In the lab, unstrained CuI (zinc blende (gamma), F-43m) shows a highest zone-centre phonon of 133.3 cm⁻¹ (single crystal, 10 K, first-order Raman scattering). Within r2SCAN+rVV10, CuI [P4/nmm] (-2% [110] uniaxial strain) (remark: without LO-TO splitting) is found to have a maximum zone-center phonon frequency (no LO-TO splitting) of 149 cm^-1.
PtNi₃ [Pm3̄m] (using the MnNi₃ cell parameters) was studied in SevenNet-0 (machine-learned potential) (remark: without LO-TO splitting), where its maximum zone-center phonon frequency (no LO-TO splitting) equals 255 cm^-1.
Sn₆GeC₉ [R3m] was studied in PET-MAD-S 1.6 (machine-learned potential) (remark: without LO-TO splitting), where its maximum zone-center phonon frequency (no LO-TO splitting) equals 1205 cm^-1.
Within SevenNet-0+D3(BJ) (machine-learned potential), MgZnRh₄O₈ [F4̄3m] (remark: without LO-TO splitting) is found to have a maximum zone-center phonon frequency (no LO-TO splitting) of 557 cm^-1.
Within GGA-PBEsol, MgZnO2 [P3m1] (-1% uniaxial strain along [0001]) (remark: without LO-TO splitting) is found to have a maximum zone-center phonon frequency (no LO-TO splitting) of 538 cm^-1.
SnSiO₄ [P6₃] was studied in GGA-PBE (remark: without LO-TO splitting), where its maximum zone-center phonon frequency (no LO-TO splitting) equals 1106 cm^-1.
TaW₂ [I4/mmm] was studied in PET-OMat-S (machine-learned potential) (remark: without LO-TO splitting), where its maximum zone-center phonon frequency (no LO-TO splitting) equals 204 cm^-1.
As measured, unstrained ZnTe (zinc blende, F-43m) has a highest zone-centre phonon of 177 cm⁻¹ (single crystal, 300 K, off-resonance Raman). ZnTe [P6₄22] (biaxially strained by +1.5% in the (0001) plane) was studied in bond-order (force field) (remark: doubtful: it relaxed to a cell whose proportions differ from the given one's by over 8%; without LO-TO splitting), where its maximum zone-center phonon frequency (no LO-TO splitting) equals 249 cm^-1.
Within GGA-PBE, WMoO₄ [Cmmm] (+0.75% [010] uniaxial strain) (remark: without LO-TO splitting) is found to have a maximum zone-center phonon frequency (no LO-TO splitting) of 697 cm^-1.
Measurements on Bi2Se3 (R-3m) find a highest zone-centre phonon of 172.5 cm⁻¹ (Raman). Within LDA, rhombohedral Bi2Se3 [R-3m] (remark: without LO-TO splitting) is found to have a maximum zone-center phonon frequency (no LO-TO splitting) of 183 cm^-1.
Within GGA-PBEsol, BeSO₄ [I4̄] (-1% [110] uniaxial strain) (remark: without LO-TO splitting) is found to have a maximum zone-center phonon frequency (no LO-TO splitting) of 1094 cm^-1.
Measurements on MoP (P-6m2) find a highest zone-centre phonon of 409 cm⁻¹ (single crystal, Raman at room temperature). MoP [P6̄m2] was studied in LDA (remark: without LO-TO splitting), where its maximum zone-center phonon frequency (no LO-TO splitting) equals 417 cm^-1.
Within r²SCAN, In₂GaAlO₆ [P6̄m2] (at a pressure of 4 GPa) (remark: without LO-TO splitting) is found to have a maximum zone-center phonon frequency (no LO-TO splitting) of 762 cm^-1.
Measurements on MoTe2 (P63/mmc) find a highest zone-centre phonon of 290 cm⁻¹ (micro-Raman). Within LDA, 2H-MoTe2 [P63/mmc] (remark: without LO-TO splitting) is found to have a maximum zone-center phonon frequency (no LO-TO splitting) of 291 cm^-1.
WMo [Cmmm] (biaxially strained by +1% in the (100) plane) was studied in EAM (force field) (remark: without LO-TO splitting), where its maximum zone-center phonon frequency (no LO-TO splitting) equals 260 cm^-1.
Measurements on unstrained InGaP2 (alloy, F-43m) find a highest zone-centre phonon of 372 cm⁻¹ (infrared transmission). Within PET-OMat-S+D3(BJ) (machine-learned potential), InGaP2 [P3m1] (+3% biaxial strain in the (0001) plane) (remark: without LO-TO splitting) is found to have a maximum zone-center phonon frequency (no LO-TO splitting) of 353 cm^-1.
Ge₃Si [P6̄m2] (-1.5% [0001] uniaxial strain) was studied in PET-OMAD-S (machine-learned potential) (remark: without LO-TO splitting), where its maximum zone-center phonon frequency (no LO-TO splitting) equals 393 cm^-1.
Within PET-MAD-S 1.6 (machine-learned potential), B₂NP [R3m] (biaxially strained by -2% in the (0001) plane) (remark: without LO-TO splitting) is found to have a maximum zone-center phonon frequency (no LO-TO splitting) of 1012 cm^-1.
Within GGA-PBEsol, CuInSSe [Pmm2] (remark: without LO-TO splitting) is found to have a maximum zone-center phonon frequency (no LO-TO splitting) of 282 cm^-1.
WMoN₂ [P6₃/mmc] (biaxially strained by -0.75% in the (0001) plane) was studied in PET-OMat-S (machine-learned potential) (remark: without LO-TO splitting), where its maximum zone-center phonon frequency (no LO-TO splitting) equals 596 cm^-1.
Within MACE-MPA-0 (machine-learned potential), Heusler TiAlRu₂ (remark: without LO-TO splitting) is found to have a maximum zone-center phonon frequency (no LO-TO splitting) of 318 cm^-1.
Mg₂Zn₂OF₆ [Pmmn] was studied in SevenNet-l3i5 (machine-learned potential) (remark: without LO-TO splitting), where its maximum zone-center phonon frequency (no LO-TO splitting) equals 581 cm^-1.
In the lab, unstrained InSb (F-43m) shows a highest zone-centre phonon of 179.5 cm⁻¹ (300 K, THz-TDS and far-FTIR reflectivity). Within GGA-PBE, wurtzite InSb (biaxially strained by +3.6% in the (112̄0) plane) (remark: without LO-TO splitting) is found to have a maximum zone-center phonon frequency (no LO-TO splitting) of 160 cm^-1.
Experiment gives K2PtCl4 (P4/mmm) a highest zone-centre phonon of 333 cm⁻¹ (vibrational spectroscopy). Within GGA-PBE, K2PtCl4 [P4/mmm] (remark: without LO-TO splitting) is found to have a maximum zone-center phonon frequency (no LO-TO splitting) of 317 cm^-1.